Calculated properties

- tetragonal VAgAl₂ (P4/mmm): hybrid DFT (HSE06) theoretical bandgap 0.0 eV
- orthorhombic In₂TlAl₂Sb₅ (Imm2): r2SCAN50 theoretical bandgap 2.2 eV
- orthorhombic CuScO₂ (Pna2₁): B1WC theoretical bandgap 2.6 eV [experiment: CuScO2 (phase not stated): optical gap 3.3 eV]
- orthorhombic ZnSnO₃ (Amm2): DFT-PBEsol theoretical bandgap 0.3 eV [experiment: ZnSnO3 (phase not stated): band gap 3.5 eV (1e+20 carriers per cm³)]
- cubic ordered MgS₀.₂₅Se₀.₇₅ (Pm3̄m): hybrid DFT (HSE06) theoretical bandgap 2.8 eV
- tetragonal Ge₂SiC (P4̄m2): HSEsol theoretical bandgap 0.0 eV
- griceite (LiF), +0.8% biaxial strain in the (110) plane: hybrid DFT (HSE06) theoretical bandgap 11.3 eV [experiment: unstrained LiF (Fm-3m): band gap 13.6 eV (direct)]
- hexagonal LiO (P6̄2m), at 9 GPa: M11 theoretical bandgap 10.0 eV [experiment: LiO (P63/mmc) at ambient pressure: optical gap 3.0 eV (powder, 295 K, UV/Vis diffuse reflectance)]
- tetragonal TiPd₂ (I4/mmm), +3% uniaxial strain along [100], other dimensions held: vdW-DF2 theoretical bandgap 0.0 eV
- Zn6S2Te3Se (P1): N12-SX theoretical bandgap 2.3 eV
- cubic GeF₄ (I4̄3m), at 6 GPa: rVV10 theoretical bandgap 4.5 eV
- rhombohedral AlBN₂ (R3m), at 15 GPa: TASK theoretical bandgap 4.0 eV
- trigonal ordered GeS₀.₅Se₁.₅ (P3̄m1): hybrid DFT (HSE06) (remark: doubtful) theoretical bandgap 0.3 eV
- monoclinic BeAg₂I₃Br (Cm): hybrid DFT (HSE06) theoretical bandgap 3.6 eV
- monoclinic GaB₃PAs₃ (Cm): LAK theoretical bandgap 0.8 eV
- rhombohedral Zr₂Mo₂C₃ (R3̄m): HISS theoretical bandgap 0.0 eV
- monoclinic Rb₄RuO₄ (C2/m), +3.38% shear strain between [100] and [010]: TPSSh theoretical bandgap 1.4 eV
- monoclinic W₂Ti₂Si₃Ge (Pm): hybrid DFT (HSE06) theoretical bandgap 0.0 eV
- tetragonal LaYIn₂Sc₄Te₄ (I4mm): hybrid DFT (HSE06) theoretical bandgap 0.0 eV
- cubic PtNiSi (F4̄3m), on the lattice of PtPdSi: DFT-PBEsol theoretical bandgap 0.0 eV [experiment: unstrained PtNiSi (P-62m): band gap 0 eV (metallic, no gap)]
- monoclinic CsLiMgO₂ (C2/m): optB86b-vdW theoretical bandgap 3.6 eV
- tetragonal AcAgOSe (P4/nmm): DFT-PBEsol theoretical bandgap 1.0 eV
- ZrO2 (Pca21), +1.2% shear strain between [001] and [010]: hybrid DFT (HSE06) theoretical bandgap 5.5 eV [experiment: unstrained ZrO2 (P21/c): band gap 5.5 eV]
- rhombohedral ordered GaP₀.₁₂₅As₀.₈₇₅ (R3m), on the lattice of In8PAs7: DFT (LDA) theoretical bandgap 0.0 eV
- orthorhombic VWRhPt (Pmmm): mBEEF theoretical bandgap 0.0 eV
- Hf2Ti3Ir (R-3m): vdW-DF3-opt2 theoretical bandgap 0.0 eV
- monoclinic LaYSc₂Au₄Al₄ (C2/m): hybrid DFT (HSE06) theoretical bandgap 0.0 eV
- trigonal Al₆N₅P (P31m): hybrid DFT (HSE06) theoretical bandgap 4.4 eV
- half-Heusler TiPtGe (F-43m), -1% uniaxial strain along [001]: DFT-PBEsol theoretical bandgap 0.9 eV
- Ca2Rh3P (R-3m): hybrid DFT (HSE06) theoretical bandgap 0.0 eV
- triclinic AuGaSe₂ (P1), on the lattice of AuGaTe2: DFT (LDA) theoretical bandgap 1.0 eV
- rhombohedral Zn₂AlBiO₆ (R3): hybrid DFT (HSE06) theoretical bandgap 2.5 eV